First-principles data

Calculations on K2SnSeTe in P21/m (+2.25% uniaxial strain along [010]) with HSE06 yield a lattice constant a of 9.245 Å, a lattice constant b of 4.585 Å, a lattice constant c of 9.783 Å, a density of 3.317 g/cm³, a mean distance to the nearest neighbour of 2.952 Å and a shortest distance from Se to its first shell of neighbours of 2.578 Å.
Calculations on FePt4Zn in P4/mmm, no. 123 with LDA yield a density of states within about 0.2 eV of the Fermi level of 0.655 states/eV per atom, a spin polarisation near the Fermi level of -3.73 %, a shear modulus (Hill average) of 93.15 GPa, a Young's modulus (Hill average) of 249.4 GPa, an elastic constant C11 of 440.6 GPa and an elastic constant C12 of 140.6 GPa.
With SevenNet-l3i5 (machine-learned potential), we obtain for FePt6Hg in P4/mmm a lowest optical phonon at the zone centre (negative if imaginary) of 68.89 cm⁻¹.
Calculations on Ti2Co3Al in Cmmm, no. 65 with EAM (force field) yield a volume of 14 Å³ per atom.
With PBEsol, we obtain for Ga2Al2B3N7 in R3m, no. 160 a mean electron effective mass of 0.43 electron masses.
With r2SCAN, we obtain for Mn3Pt4Ni in Cmmm (+1.2% uniaxial strain along [100]) a density of states within about 0.4 eV of the Fermi level of 0.564 states/eV per atom and a largest spin moment on one atom of 3.906 μB.
With PBEsol, we obtain for FeAu5 in C2/m, no. 12 a density of states within about 0.2 eV of the Fermi level of 0.594 states/eV per atom, a spin polarisation near the Fermi level of -53.02 % and a largest spin moment on one atom of 2.994 μB.
With PBEsol, we obtain for V5C4N in R-3m, no. 166 a volume of 9 Å³ per atom.
With MACE-MPA-0 (machine-learned potential), we obtain for UPd5Al2 in I4/mmm, no. 139 ((110)-plane biaxial strain: +1.5%) a volume of 16 Å³ per atom.
With r²SCAN+rVV10+SOC, we obtain for Pd3In2Sn3 in R-3m, no. 166 (under 10 GPa pressure) a volume of 18 Å³ per atom.
Calculations on VS2H in R3m, no. 160 with rVV10 yield a volume of 14 Å³ per atom.
Calculations on Ag3BiSe4 in I-42m, no. 121 with LDA yield a formation energy of 0.0 eV per atom.
With rev-vdW-DF2, we obtain for TaW3Se8 in P-6m2 (+1.6% biaxial strain in the (0001) plane) a density of states within about 0.4 eV of the Fermi level of 0.216 states/eV per atom, an energy relative to the unstrained cell of 6.964 meV/atom and a mean in-plane stress, positive in tension of 3.330 GPa.
Calculations on BeAs2 in C2/c, no. 15 (under 8 GPa pressure) with revPBE0 yield a calculated band gap of 1.7 eV.
Calculations on KIBr2 in R-3m, no. 166 with PBEsol (remark: without LO-TO splitting) yield a highest zone-center phonon frequency of 164 cm⁻¹.
With PBEsol, we obtain for Nb6Cr2Sn in Imm2, no. 44 ((001)-plane biaxial strain: +1.5%) a density of states within about 0.2 eV of the Fermi level of 1.046 states/eV per atom, an energy relative to the unstrained cell of 5.625 meV/atom and a mean in-plane stress, positive in tension of 3.847 GPa.
With PBEsol, we obtain for Pd5Cu3 in P4/mmm, no. 123 an elastic constant C33 of 212.6 GPa, an elastic constant C44 of 101.0 GPa, a Poisson's ratio (Hill average) of 0.361, a longitudinal speed of sound in a polycrystal of 4.900 km/s, a transverse speed of sound in a polycrystal of 2.282 km/s and an elastic Debye temperature of 322.1 K.
Calculations on MnGeO2 in Cmc21, no. 36 ((010)-plane biaxial strain: +1%) with r²SCAN+rVV10 yield a lattice constant a of 3.066 Å, a lattice constant b of 14.69 Å, a lattice constant c of 4.755 Å, a density of 4.949 g/cm³, a mean distance to the nearest neighbour of 1.932 Å and a shortest distance from Ge to its first shell of neighbours of 1.902 Å.
With PBEsol, we obtain for Li2Se2SbPS2 in Pm, no. 6 a mean distance from the Sb site to its first shell of neighbours of 2.376 Å.
With PET-OMat-S (machine-learned potential), we obtain for PbZnSeTe in P2/m, no. 10 a lowest optical phonon at the zone centre (negative if imaginary) of -89.37 cm⁻¹.
With HSE12s, we obtain for Cu2Cr3SbSe8 in R-3m (spins up-up-down) a calculated band gap of 0.0 eV.
Calculations on InGa3As2P2 in Pmm2, no. 25 with HSE06 (remark: doubtful: it includes the strain energy of another functional's geometry) yield a formation energy of -0.4 eV per atom.
With r2SCAN, we obtain for Ag2Li2TiS4 in Cm (remark: doubtful: it includes the strain energy of another functional's geometry) an energy relative to the I-42m order of -18.46 meV/atom.
With r2SCAN, we obtain for SrMg3PbN4 in Cm, no. 8 (uniaxially strained by +3% along [001]) a volume of 15 Å³ per atom.
With PBEsol+SOC, we obtain for Sr2RuAlO6 in Fm-3m, no. 225 (remark: not the ground state) a net magnetic moment of 0.3 μB per atom.
Calculations on Bi2Te2ICl in P3m1 with rev-vdW-DF2 yield a formation energy of -0.6 eV per atom.
With HSE06, we obtain for InAl5PAs5 in Pmm2, no. 25 a calculated band gap of 2.0 eV.
Calculations on C5H8NO3PS in P21/c (at 3 GPa) with r²SCAN+D3(BJ) yield a volume of 9 Å³ per atom. In the lab, C5H8NO3PS (P21/c) at ambient pressure shows a volume of 10.47 Å³/atom (180 K, diffraction).
Calculations on MoSbF6 in R-3, no. 148 with GW (G0W0@HSE06) yield a calculated band gap of 5.1 eV.
With PBEsol, we obtain for Co6PtNi in C2/m (remark: without LO-TO splitting) a highest zone-center phonon frequency of 261 cm⁻¹.
Calculations on Ag5Cu3 in Amm2 (-0.8% uniaxial strain along [010]) with PBEsol yield a volume of 15 Å³ per atom.
With r2SCAN, we obtain for Zr3C2N in Immm, no. 71 a calculated band gap of 0.0 eV.